GFN1-xTB (tight binding) predicts that monoclinic Si2CGe (Cm) (+1.2% [100] uniaxial strain) has a calculated band gap of 0.00 eV.

vdW-DF2 predicts that triclinic TaNb2WO8 (P-1) (-1% [010] uniaxial strain) has a calculated band gap of 0.00 eV.

HSE06@PBE predicts that AlBN2 (P3m1) (at 20 GPa) has a calculated band gap of 5.19 eV.

PBE predicts that tetragonal ordered In0.5Ga0.5N (P-4m2) (shear strain of +1.8% between the [110] and [001] directions) has a calculated band gap of 0.34 eV. As measured, In0.5Ga0.5N (alloy, wurtzite, P63mc) has a band gap of 1.75 eV (film, 295 K, optical absorption).

r²SCAN predicts that orthorhombic HfZr2MoN4 (Pmm2) has a calculated band gap of 0.00 eV.

PBE gives tetragonal Ge2SnTiO6 (P4/mmm) a calculated band gap of 1.46 eV.

PBEsol gives hexagonal Ga2Se3 (P6_122) a calculated band gap of 1.09 eV. Experimentally, Ga2Se3 (phase not stated) has a band gap of 2.0 eV.

HSE06 predicts that rhombohedral Ga4AlIn3Sb8 (R3m) has a calculated band gap of 0.56 eV.

HSE06 gives orthorhombic VOCl (Pmmn) (under biaxial strain of -2.4% in the (001) plane) a calculated band gap of 2.26 eV. Measurements on VOCl (Pmmn) find an optical gap of 2.1 eV (roughly, at an unstated temperature, by optical absorption, on thin flakes).

r²SCAN predicts that orthorhombic ordered Sn0.5Ge0.25Si0.25 (Pmm2) (+1.5% biaxial strain in (100), no Poisson relaxation) has a calculated band gap of 0.00 eV.

revTPSS predicts that trigonal LiCu3In2 (P-3m1) has a calculated band gap of 0.00 eV.

HSE06 predicts that hexagonal Al2LuScO6 (P-6m2) has a calculated band gap of 4.30 eV.

LDA gives trigonal CaZnO2 (P3m1) (under biaxial strain of -3% in the (11-20) plane) a calculated band gap of 1.57 eV.

RPBE gives rhombohedral ScBi2FeO6 (R3) (+2.4% [0001] uniaxial strain) a calculated band gap of 1.06 eV.

r²SCAN predicts that tetragonal RbNaO (P4/nmm) has a calculated band gap of 1.33 eV.

HSEsol gives wurtzite InN (P6_3mc) (-1.5% strain along the [0001] axis, no transverse cell relaxation) (remark: doubtful: the step to a band edge, which was taken from another method's bands, may not hold here) a calculated band gap of 0.77 eV. In experiments on unstrained InN (P63mc), the band gap is 0.7 eV (300 K, direct).